At the SCAN level, Hf2V3N5 (space group I4/mmm) (on the lattice of Hf2Zr3N5) shows a computed band gap of 0.00 eV.
According to LDA (VWN), hexagonal GaBNP (space group P-6m2, #187) (under uniaxial strain of +2.4% in the [11-20] direction) has a computed band gap of 0.20 eV.
At the HSEsol level, tetragonal Sr2SnTiO6 (space group I4/m, #87) shows a computed band gap of 4.70 eV.
According to r²SCAN, monoclinic Y2SiGeO7 (space group Cm, #8) (under uniaxial strain of -1% in the [010] direction) has a computed band gap of 5.12 eV.
At the HSE06@PBE level, monoclinic Hf2ZrSiO8 (space group Cm, #8) (P = 10 GPa) shows a computed band gap of 5.44 eV.
According to PBE, a sheet of Hf2ZrS6 (in-plane ε_xx = ε_yy = +1.5%) has a computed band gap of 1.35 eV.
According to PBE, SnHf2SiO8 (space group Immm) (on the lattice of SnGe2SiO8) has a computed band gap of 2.50 eV.
According to PBE, orthorhombic MgCr2O4 (magnesium chromite) (space group Cmc21, #36) (under uniaxial strain of +1% in the [001] direction, other dimensions fixed) has a computed band gap of 1.52 eV. Experiment gives MgCr2O4 (Fd-3m) a band gap of 3.47 eV (nanostructure, UV-vis absorbance).
At the LDA level, cubic Fe (iron) (space group Im-3m, #229) (initial structure: BCC) shows a computed band gap of 0.00 eV. Experiment gives it a band gap of 0 eV (a metal, no gap).
At the LDA level, a sheet of ZrTiSnSe6 (remark: doubtful: the gap is so narrow that the bands may be crossed or inverted) shows a computed band gap of 0.14 eV.
At the GLLB-SC level, hexagonal molybdenum ditelluride (+1.5% (0001) biaxial strain, out-of-plane dimension fixed) shows a computed band gap of 1.14 eV. In the lab, unstrained MoTe2 (2H hexagonal, P63/mmc) shows a band gap of 0.83 eV.
According to PBEsol, antiperovskite Ni3CdN has a computed band gap of 0.00 eV.
According to LDA, Sn3SiGe4 (space group Cm) (-2.25% uniaxial strain along [010]) has a computed band gap of 0.00 eV.
At the PBE level, monoclinic Ti3SiO8 (space group C2/m, #12) (under biaxial strain of -1% in the (001) plane) shows a computed band gap of 1.55 eV.
At the PBE level, cubic LuNi4Sn (space group F-43m, #216) (under biaxial strain of +0.5% in the (001) plane) shows a computed band gap of 0.00 eV.
According to PBE+D3(BJ), high quartz (silicon dioxide) (under biaxial strain of -1% in the (0001) plane) has a computed band gap of 5.78 eV. Measurements on unstrained SiO2 (amorphous, fused silica) find a band gap of 9.0 eV (298 K).
According to BLYP, orthorhombic Nb2VN3 (space group Immm, #71) (P = 3 GPa) has a computed band gap of 0.00 eV.
According to RPBE, trigonal Pb2SbCl (space group P3m1, #156) has a computed band gap of 0.59 eV.
At the PBE0 level, orthorhombic TiSiO4 (titanium orthosilicate) (space group Cmmm, #65) (under uniaxial strain of +2% in the [001] direction, other dimensions fixed) shows a computed band gap of 3.34 eV.
At the PBEsol level, tetragonal SrRuO3 (SRO) (space group I4/mcm, #140) (under biaxial strain of -0.5% in the (001) plane) shows a computed band gap of 0.00 eV. Experimentally, unstrained SrRuO3 (Pnma) has a band gap of 0 eV (a metal, no gap).
At the LDA level, monoclinic CdMn5S6 (space group C2/m, #12) (remark: not the ground state) shows a computed band gap of 0.00 eV.
According to revPBE, cubic FePb2TaO6 (space group Fm-3m, #225) (under uniaxial strain of -3% in the [001] direction) (remark: not the ground state; doubtful: so small a gap may close between the k-points) has a computed band gap of 0.06 eV.
According to PBEsol+D3, InGaSe2 (space group R3m) has a computed band gap of 0.31 eV.
At the SCAN level, 2H-silicon carbide shows a computed band gap of 2.68 eV. When it is measured, the band gap is 3.3 eV (2H).